{"formula": "Li2NiMn3O8", "sg": "R-3m", "xc": "LDA+U", "remark": "not the ground state", "maximum site-projected spin moment [Bohr magnetons]": 3.077, "expt.": "LiNi0.5Mn1.5O4 (cation-ordered cubic spinel, P4332): ordered moment 2.8 μB (for Mn, 5 K, neutron powder diffraction)"}